Simulation summary

DFT-HSE06 predicts that SnWS$_2$Te$_2$ (space group No. 187) (remark: doubtful: it includes the strain energy of another functional's geometry) has an E$_f$ of -0.12 eV/atom.
DFT (LDA) predicts that TaNb$_2$S$_6$H$_3$ (space group No. 8) has a harmonic average of the effective mass of holes over crystal directions of 1.248 m₀.
WC gives La$_2$PtO$_2$ (space group No. 139) an effective mass of electrons of 0.40 m₀.
DFT-HSE06 gives VW3 (space group Fm-3m) a calculated energy gap of 0.00 eV.
PET-OMat-S (machine-learned potential) gives SrTa2O6 (space group P4/mmm) a directionally averaged lattice thermal conductivity κ$_L$ at 300 K of 6.937 W/m-K, a κ$_L$ perpendicular to c at 300 K of 8.024 W/m-K, a c-axis lattice thermal conductivity at 300 K of 4.764 W/m-K and a directionally averaged lattice thermal conductivity at 300 K without isotope scattering of 6.943 W/m-K.
DFT-PBEsol gives Ag$_2$ZnGeSe$_4$ (space group No. 82) a softest optical mode frequency at q = 0 (negative if unstable) of 20.60 cm-1, a directionally averaged lattice thermal conductivity κ$_L$ at 300 K of 0.860 W/m-K, a κ$_L$ perpendicular to c at 300 K of 0.889 W/m-K, a c-axis lattice thermal conductivity at 300 K of 0.800 W/m-K and a directionally averaged lattice thermal conductivity at 300 K without isotope scattering of 0.862 W/m-K.
OFR2 predicts that Mn5Co (space group P-62m) has a mean atomic volume of 10.2 Å³ per atom.
DFT-PBEsol predicts that TiW (space group Pmm2) has a mean atomic volume of 16.0 Å³ per atom.
r2SCAN+rVV10 gives Sn$_2$S$_2$SeTe (space group No. 156) a DOS within ~0.2 eV of E$_F$ of 0.210 states/eV per atom.
r2SCAN+D3(BJ) predicts that CdHg$_4$SeTe$_4$ (space group No. 160) has a mean atomic volume of 33.6 Å³ per atom.
DFT-PBEsol gives Ir4Sb3AsTe4 (space group Cm) a polycrystalline P-wave velocity of 4.652 km s⁻¹, a transverse elastic wave velocity in the polycrystal of 2.618 km s⁻¹ and a θ$_D$ from elastic constants of 308.6 K.
PET-OMat-S+D3(BJ) (machine-learned potential) predicts that LiTiRuP (space group No. 216) (remark: without LO-TO splitting) has a highest optical phonon frequency at Γ of 471 cm-1.
DFT-PBEsol gives ordered Cd$_{0.25}$Zn$_{0.75}$O (space group No. 115) (ε_[001] = +1%, uniaxial) (remark: without LO-TO splitting) a highest optical phonon frequency at Γ of 524 cm-1.
HLE16 predicts that Rb$_2$Cs$_2$Zn$_4$As$_3$P (space group No. 8) has an effective mass of electrons of 0.12 m₀.
DFT-PBEsol gives BeAg2IBr3 (space group No. 8) a one-third of the trace of the high-frequency dielectric tensor of 4.126 and a long-wavelength index of refraction (isotropic average) of 2.031.
DFT-PBEsol gives Ba$_2$CaAl (space group No. 123) a bulk modulus of 16 GPa.
DFT-PBEsol predicts that ordered W$_{0.25}$Mo$_{0.75}$N (space group No. 25) has a softest optical mode frequency at q = 0 (negative if unstable) of 118.9 cm-1, an electron-phonon interaction constant lambda of 1.194 and an electronic MFP λ$_e$ (T = 300 K) of 2.530 nm.
DFT (LDA) gives Pb2Sn2Se2STe (space group Cm) (remark: doubtful: it includes the strain energy of another functional's geometry) an alloy formation enthalpy from the Cm parent compounds Pb$_2$Sn$_2$S$_3$Te and Pb$_2$Sn$_2$Se$_3$Te of 1.852 meV atom⁻¹.
DFT-r2SCAN gives BaAsF (space group Cmcm) (+2% biaxial strain in the (001) plane, other dimensions held) a strain energy of 6.355 meV atom⁻¹ and an average in-plane stress (σ$_{xx}$ + σ$_{yy}$)/2 (tensile > 0) of 2.028 GPa.
PET-OMAD-S (machine-learned potential) gives MgScS$_2$ (space group No. 166) (remark: without LO-TO splitting) a highest optical phonon frequency at Γ of 313 cm-1.
SevenNet-l3i5 (machine-learned potential) predicts that HfZr$_2$C$_3$ (space group No. 156) (-1.6% (0001) biaxial strain) has a mean atomic volume of 16.2 Å³ per atom.
mBEEF predicts that YScSb (space group P4/nmm) has an E$_f$ of -0.96 eV/atom.
HISS gives Ti$_3$Si (space group No. 223) a mean atomic volume of 15.4 Å³ per atom.
DFT (LDA) gives Mg$_2$CdZnS$_4$ (space group No. 111) a static k value of 7.8.
MACE-MPA-0 (machine-learned potential) predicts that NaCuGaBO$_4$ (space group No. 82) has an elastic stiffness c44 of 79.04 GPa, a VRH Poisson's ratio of 0.302, a polycrystalline P-wave velocity of 6.372 km s⁻¹, a transverse elastic wave velocity in the polycrystal of 3.396 km s⁻¹ and a θ$_D$ from elastic constants of 516.5 K.
rev-vdW-DF2 predicts that ScSI (space group R-3m) has a softest optical mode frequency at q = 0 (negative if unstable) of 51.64 cm-1.
DD-r2SCANH gives K$_3$RbGe$_2$As$_4$ (space group No. 8) (ε_[100] = -1%, uniaxial) a calculated direct gap E$_g$,dir of 2.154 eV.
HISS gives Ta$_2$CrMn (space group No. 123) a mean atomic volume of 14.3 Å³ per atom.
DFT-r2SCAN predicts that delafossite PdCoO2 (space group R-3m) (at 2.5 GPa) has an e-ph resistivity at 300 K (I ∥ ab) of 3.000 μΩ cm, a phonon-limited resistivity along the c axis at 300 K of 968.3 μΩ cm, an electron-phonon interaction constant lambda of 0.058 and an electronic MFP λ$_e$ (T = 300 K) of 52.69 nm. When PdCoO2 (R-3m) at ambient pressure is measured, the resistivity is 1070 μΩ cm (single crystal, along c, 300 K). When PdCoO2 (delafossite 3R, R-3m) is measured, the resistivity is 3.1 μΩ cm (in the basal plane, 295 K, four-wire transport on focused-ion-beam-patterned crystal).
DFT-PBEsol predicts that Ga$_4$AsPSb$_2$ (space group No. 82) (ε_[100] = +0.5%, uniaxial) has a calculated energy gap of 0.44 eV.
DFT-r2SCAN gives MgZn4O5 (space group I-4) an E$_f$ of -1.87 eV/atom.
DFT-r2SCAN gives Sc$_2$CdIn (space group No. 225) a softest optical mode frequency at q = 0 (negative if unstable) of 114.5 cm-1.